Calculations on Be2Mg3Se2Te3 (R3m) (+1% biaxial strain in the (0001) plane) with SCAN+rVV10 yield an electron effective mass m* of 0.25 m0.

With r²SCAN, we obtain for MnFeCo3PtNi2 (P2/m) (+1.2% biaxial strain in the (001) plane) a density of states within about 0.2 eV of the Fermi energy of 0.636 states/eV per atom, a spin polarization around the Fermi energy of -54.50 % and a largest local magnetic moment (spin contribution) of 3.447 μ_B.

Calculations on Fe2Co (P-3m1) (+1.2% biaxial strain in the (0001) plane) with MACE-MPA-0 (machine-learned potential) yield an elastic strain energy of 4.411 meV/atom and a ⟨σ_∥⟩ (tension positive) of 4.933 GPa.

As measured, unstrained CoSi (P213) has a C11 of 345.3 GPa (single crystal, 300 K), a C12 of 133.2 GPa (single crystal, 6.5 K, sound velocities) and a C44 of 115.9 GPa (single crystal, 300 K). With PBEsol, we obtain for CoSi (P2_13) (on the lattice of VSi) a polycrystalline shear modulus in the Voigt-Reuss-Hill approximation of 52.25 GPa, a VRH-averaged elastic modulus E of 92.86 GPa, a second-order elastic constant C11 of 69.05 GPa, a second-order elastic constant C12 of 3.45 GPa, a second-order elastic constant C44 of 71.38 GPa and a ν_VRH of -0.111.

With LDA, we obtain for SnS2O8 (C2/m) an electron effective mass m* of 0.73 m0.

With HSE06, we obtain for Mo2Ag2CoAl3 (P4mm) (remark: doubtful: the run may have ended in a false, metastable or unconverged electronic or spin state) a bulk modulus B_0 of 126 GPa.

With r²SCAN, we obtain for AuIn3As2S2 (P-4m2) a formation energy of -0.38 eV/atom.

With PBEsol, we obtain for CdAc2O4 (I4/mmm) a density ρ of 9.051 g/cm³, a mean distance to the closest neighbouring atom of 2.223 Å, a lattice parameter a of 4.225 Å, a lattice constant c of 12.96 Å and an avg. NN distance at the Cd site (4 neighbors) of 2.112 Å.

Calculations on Co2Pd3Fe (Pmm2) (-0.5% uniaxial strain along [001]) with PBEsol yield a net magnetization of 1.27 μ_B/atom.

With HSE06+D3(BJ), we obtain for CH8N4O4Se (P-1) a calculated direct gap E_g,dir of 6.108 eV.

Calculations on PbZn2O3 (Immm) with WC yield a calculated direct gap E_g,dir of 1.858 eV.

Calculations on Li2Ta2Se3S (P3m1) with PBEsol yield an orientationally averaged effective hole mass (harmonic average) of 0.690 m0, a polycrystalline shear modulus in the Voigt-Reuss-Hill approximation of 55.50 GPa, a VRH-averaged elastic modulus E of 135.1 GPa, a second-order elastic constant C11 of 181.4 GPa and a second-order elastic constant C12 of 43.76 GPa.

Calculations on C2H6Zn (P2_1/c) with DD-r2SCANH yield a calculated E_g of 7.10 eV.

With optB88-vdW, we obtain for Sr2MoAgO6 (C2/m) (remark: doubtful: it relaxed to a cell whose proportions differ from the given one's by over 8%) a mean atomic volume of 13.9 Å³/atom.

With r2SCAN+SOC, we obtain for CuSiP2 (I-42d) a formation energy of -0.18 eV/atom.

Calculations on Li2MgSi (F-43m) with HSE06 yield a calculated direct gap E_g,dir of 2.619 eV.